Computed values

r²SCAN predicts that the (11-20) surface of YZrRe3Ir (P6_3mc) has a surface energy per unit area of 2.57 J/m2.
HSE06+D3 predicts that AgCuCdGeS4 (I-4) has a calculated minimum direct band gap of 1.94 eV, a calculated Eg^SOC of 1.94 eV, a mass density of 4.87 g/cc and an energy above the lowest-energy combination of other phases of 0 meV per atom.
r2SCAN+rVV10 predicts that CsCuZrSe3 (Cmcm) has a volume of 26.3 Å³/atom. In experiments on it, the volume is 26.32 Å³/atom (153 K, diffraction).
r²SCAN predicts that Ba3Nb2VO9 (P-3m1) has a magnetic moment per atom of 0.00 μB/atom.
learned potential, on a structure that it relaxed and DFT didn't gives the (111) surface of Mg3TiNi2 (Fd-3m) an E_ads(Cl) from an ML potential on its own relaxed geometry without DFT relaxation of -3.00 eV, a MLIP adsorption energy of OH at the MLIP-relaxed geometry, without DFT relaxation of -2.49 eV and a MLIP adsorption energy of Cl relative to that of OH (MLIP-relaxed structure, no DFT relaxation) of -0.51 eV.
r2SCAN, against HSE06's band edges predicts that an O monovacancy in monoclinic LaTaO4 (P2_1/c) has a donor CTL below the CB minimum of 0.70 eV and a deepest defect transition level, from the nearer of the VBM and CBM of 1.09 eV.
HSE06 gives BaSrHfSnO6 (F-43m) a calculated band gap of 5.81 eV.
LDA gives the (011) surface of ordered NiGe0.5Si0.5 (Pmn2_1) (no spin) a surface energy per unit area of 1.92 J/m2.
r2SCAN+rVV10 gives RaCN2 (I4/mcm) a mass density of 6.37 g/cc and a cohesive energy Ec of 5.66 eV per atom.
r²SCAN gives the (310) surface of Cr5B3 (I4/mcm) (no spin) a WF of 4.53 eV. When Cr5B3 (I4/mcm) is measured, the work function is 2.74 eV (298 K).
r2SCAN+rVV10 gives Ta7Se2S (Cm) an E_form of -0.50 eV per atom.
r2SCAN, initial state alone gives Cu2ZnSiSe4 (I-4) (element: Se) a site-averaged Se 3d5/2 BE (initial-state approximation) of 53.86 eV and a range of initial-state Se 3d5/2 binding energies across sites of 0.00 eV.